| compound | symmetry | case | method | magnetic moment per atom [μB/atom] | measured |
|---|---|---|---|---|---|
| monoclinic SrMn₃V₄O₁₂ | C2/m | - | PBE+U | 0.25 | - |
| tetragonal FePtB₂ | I-4m2 | - | PBEsol | 0.19 | - |
| MgNi2O3 | P-3m1 | -3% biaxial strain in the (0001) plane | PBEsol0 | 0.67 | - |
| orthorhombic Rb₄CdMn₃F₁₂ | Cmmm | - | PBE+U | 0.25 | - |
| monoclinic CrMnB₈ | C2/m | +1.2% [100] uniaxial strain | PBE | 0.06 | - |
| monoclinic Cd₃MnFeO₅ | Cm | - | r2SCAN | 0.00 | - |
| orthorhombic FeCoF₂Cl₂ | Cmmm | - | rSCAN | 0.18 | - |
| cubic K₂HgNiF₆ | Fm-3m | - | r2SCAN | 0.00 | - |
| Sr2IrO2S2 | I4/mmm | - | PBEsol | 0.13 | - |
| L10 FePt | P4/mmm | - | r2SCAN | 1.77 | net moment 1.7 μB/atom |
| hexagonal KBe₃CoF₉ | P-6c2 | - | r2SCAN | 0.21 | - |
| HfNbTi2O8 | Cmm2 | - | optB88-vdW | 0.07 | - |
| orthorhombic CuFeSeTe | Pmm2 | - | rev-vdW-DF2 | 0.00 | - |
| FePd | P63/mmc | - | SCAN | 1.66 | Fe0.5Pd0.5 (alloy, Fm-3m): saturation moment per atom 1.604 μB |
| tetragonal Na₂Ni₄Zn₂O₇ | P4₂nm | - | PBE+U | 0.00 | - |
| orthorhombic KSrCoO₃ | Cmce | - | PBE+U | 0.00 | - |